DFT results

Within DD-r2SCANH with spin-orbit coupling, matlockite-type SrClF [P4/nmm] is found to have an energy by which the lowest direct gap exceeds the band gap with the DD-r2SCANH functional of 0.00 eV.
Within DFT (PBE), PtSnS [#29] is found to have a theoretical density of 9.63 g/cm³, a decomposition energy ΔE<sub>d</sub> (compound minus competing phases) of -80 meV/atom and an E<sub>coh</sub> of 4.49 eV atom⁻¹. In experiments on PtSnS (orthorhombic), the density is 10.06 g/cm³ (X-ray density).
Within r2SCAN meta-GGA, Ti<sub>5</sub>FeSb<sub>2</sub> [#140] is found to have a theoretical density of 6.43 g/cm³, an E<sub>coh</sub> of 4.59 eV atom⁻¹ and an electronic density of states at the Fermi level N(E<sub>F</sub>) of 0.92 per eV per atom.
Within DFT (PBE), strontium nitride bromide [#166] is found to have a theoretical density of 4.47 g/cm³, a decomposition energy ΔE<sub>d</sub> (compound minus competing phases) of -150 meV/atom and an E<sub>coh</sub> of 3.76 eV atom⁻¹.
K<sub>2</sub>MgCrF<sub>6</sub> [#123] (double counting: following, kelvin: 600) was studied in PBEsol+DMFT at 600 K, where its magnetic-ion character at the poorer band edge in DMFT, set to 0 if gapless or if a wide band determines the gap equals 92 %.
Within HSE06 hybrid DFT, B2C [P4/mmm] is found to have a net magnetic moment μ of 0.00 μB/atom.
Within DFT (PBE), chromium(IV) oxide [#87] is found to have a volume of 11.8 Å3/atom. In experiments on CrO2 (P42/mnm), the volume is 9.50 Å³/atom (diffraction).
Within r2SCAN+rVV10, Ra2BiO3I [P21] is found to have a theoretical density of 7.66 g/cm³, a decomposition energy ΔE<sub>d</sub> (compound minus competing phases) of -20 meV/atom and an E<sub>coh</sub> of 4.49 eV atom⁻¹.
Within r2SCAN meta-GGA, KMgP [P-6m2] is found to have a theoretical density of 1.86 g/cm³ and an E<sub>coh</sub> of 2.62 eV atom⁻¹.
ThRhGe [#194] was studied in r2SCAN meta-GGA, where its volume equals 21.2 Å3/atom.
Within DFT (PBE), GdPt<sub>2</sub>Si<sub>2</sub> [#129] is found to have a compression modulus of 150 GPa.
Within r2SCAN meta-GGA, GaO [C2/m] is found to have a volume of 12.5 Å3/atom.